Calculated properties

A free-standing 2D crystal of Hf3S5Se (biaxial strain ε_∥ = +1.5%) was studied in LDA, where its electron effective mass m* equals 0.41 m0.

Within LDA, AuAl (Pm-3m) is found to have a ΔH_f of -0.31 eV/atom. Experiment gives AuAl (phase not stated) a formation enthalpy of -18.5 kcal/mol, or -0.401 eV/atom (298 K).

Within HSE06@PBE, BeCd2ZnSe4 (Pmm2) is found to have a calculated band gap E_g of 2.09 eV.

A free-standing 2D crystal of CdI2 was studied in WC, where its ionisation energy equals 6.42 eV.

SnO2 (Fd-3m) was studied in GGA-PBEsol, where its V/N equals 28.8 A^3/atom. In the lab, SnO2 (P42/mnm) shows a volume of 11.92 Å³/atom (diffraction).

Within r2SCANh, Sc3Al2InN6 (P31m) (with the lattice vectors of Ga3Al2InN6) is found to have a calculated direct band gap of 4.394 eV.

FeCoB (Ima2) (+0.75% (001) biaxial strain) was studied in LDA, where its calculated band gap E_g equals 0.00 eV.

Within GGA-PBE, Mn3FeP4 (Pm) (+0.75% (010) biaxial strain) is found to have a distance from iron to the furthest atom in its first coordination sphere of 2.371 angstrom and an ε_zz (z normal to the (010) plane) of -0.851 %.

Within GGA-PBE, Co3Sn2S2 (R-3m) is found to have a maximum atom-resolved spin moment of 0.280 Bohr magnetons. Measurements on it find an ordered moment of 0.3 μB (rhombohedral shandite, for Co, earlier transport measurements as cited).

NaAlSSe (R3m) was studied in LDA, where its density equals 2.740 g/cm^3, its nearest-neighbor distance averaged over all atoms equals 2.316 angstrom, its cell parameter a equals 3.941 angstrom, its unit-cell parameter c equals 21.76 angstrom and its mean Na-site bond distance (CN = 4) equals 2.648 angstrom.

SnSi2O6 (C2) (-1.5% (001) biaxial strain) was studied in CHGNet 0.3.0 (machine-learned potential), where its V/N equals 15.4 A^3/atom.

Within HSE, a free-standing 2D crystal of ordered Hf0.75Zr0.25SeTe (biaxial strain ε_∥ = +3%) (remark: doubtful) is found to have an ionisation energy of 5.30 eV.

Ba2TiSnO6 (Pmm2) (-0.75% (001) biaxial strain) was studied in rigid-ion Morse (force field) (remark: doubtful), where its V/N equals 13.3 A^3/atom.

Within HSE06@PBE, Y2GeO5 (C2/c) is found to have a calculated direct band gap of 5.754 eV.

Within GGA-PBEsol, Cs3Cl2Br (Immm) is found to have a distance from bromine to the furthest atom in its first coordination sphere of 3.575 angstrom.

WVSe4 (P-6m2) (under uniaxial strain of -0.75% in the [1-100] direction) was studied in PBE+D3(BJ), where its cell parameter a equals 3.268 angstrom, its unit-cell parameter c equals 12.56 angstrom, its density equals 7.832 g/cm^3, its nearest-neighbor distance averaged over all atoms equals 2.502 angstrom, its shortest Se–neighbor distance in the first coordination shell equals 2.473 angstrom and its distance from selenium to the furthest atom in its first coordination sphere equals 2.536 angstrom.

PdIr3GeSi3 (Pm) was studied in SevenNet-l3i5 (machine-learned potential), where its shear modulus (VRH average) equals 42.87 GPa and its Hill Young's modulus E_H equals 118.3 GPa.

Within WC, monoclinic NiP2 (C2/c) (remark: doubtful: the gap is so narrow that the bands may be inverted) is found to have a directional harmonic mean hole mass ⟨1/m_h*⟩⁻¹ of 0.114 m0.

Zn2HfSnO6 (R3) was studied in MACE-MPA-0+D3(BJ) (machine-learned potential) (remark: without LO-TO splitting), where its ω_max(Γ) equals 721 cm⁻¹.

Within GFN1-xTB (tight binding), 4H-SiC (under uniaxial strain of -2% in the [0001] direction) is found to have a strain energy E_s of 6.165 meV/atom and a uniaxial stress (tension positive) of -8.794 GPa.

CuScF4 (Cmmm) (at p = 1 GPa) was studied in PET-OMat-S (machine-learned potential), where its V/N equals 14.1 A^3/atom.

Within GW (G0W0@LDA), SnS2 (I-42d) is found to have a calculated band gap E_g of 2.62 eV. Experimentally, SnS2 (P-3m1) has a band gap of 2.2 eV (n-type).

Within PET-OMat-S (machine-learned potential), Nb4TaN5 (C2/m) is found to have a V/N of 11.1 A^3/atom.

CaF2-type NiSi2 (+1.5% shear deformation between [001] and [110]) was studied in GFN1-xTB (tight binding), where its lowest ω_opt(Γ) (< 0 if imaginary) equals 174.2 cm⁻¹.